Simulation summary

Calculations on BaGeTe2 (R-3m) with r2SCAN yield a formation energy per atom of -0.93 eV atom⁻¹.
Calculations on β-cristobalite-type GeO2 (I-42d) (+1.2% uniaxial strain along [001]) with HSE06 yield a computed E_g^dir of 6.011 eV, an E(ε) − E(0) of 0.280 meV/atom and a tension-positive uniaxial stress of 0.480 GPa. Measurements on unstrained GeO2 (rutile, P42/mnm) find a band gap of 4.68 eV.
With HSE06, we obtain for AlB2P3 (P3m1) a computed E_g^dir of 2.271 eV.
Calculations on TiPd5Zn (P4/mmm) with TPSS yield an atomic volume of 15.5 A^3/atom.
Calculations on MnPt2Sc (#139) (keeping the TiMnPt2 lattice) with r2SCAN yield a mean density of states in a window of roughly ±0.2 eV centred on E_F of 0.378 states/eV per atom, a Fermi-surface average of v_F of 5.458 10⁵ m/s, a spin polarization near the Fermi level of -31.88 % and a maximum spin magnetic moment on a single atom of 4.056 μ_B.
Calculations on Bi4CdHgSiSn (#82) with PBEsol yield a formation energy per atom of 0.19 eV atom⁻¹.
Calculations on NbCo2Cu (Fm-3m) (+0.75% biaxial strain in the (001) plane) with mBEEF yield an atomic volume of 12.1 A^3/atom.
Calculations on Cd2HgSTe2 (#44) with LDA yield a formation energy per atom of -0.34 eV atom⁻¹.
Calculations on Mn2Sb2Yb (#164) with r2SCAN (remark: not the ground state) yield a mean density of states in a window of roughly ±0.2 eV centred on E_F of 1.109 states/eV per atom, a spin polarization near the Fermi level of -16.68 % and a maximum spin magnetic moment on a single atom of 4.365 μ_B. In experiments on it, the ordered moment is 3.6 μB (for Mn, give or take 0.1, by neutron diffraction).
With r2SCAN, we obtain for AgCuN2O2Pb2 (#6) an atomic volume of 17.9 A^3/atom.
With r2SCAN+rVV10, we obtain for CuAlSe2 (copper aluminum diselenide) (#84) (+0.75% (001) biaxial strain) an atomic volume of 25.3 A^3/atom. Experimentally, unstrained CuAlSe2 (I-42d) has a volume of 21.54 Å³/atom (diffraction).
With r2SCAN+D4, we obtain for AgAlSiTe2Se2 (C2) (remark: doubtful) a reciprocal of the direction-averaged inverse hole effective mass of 0.830 m₀.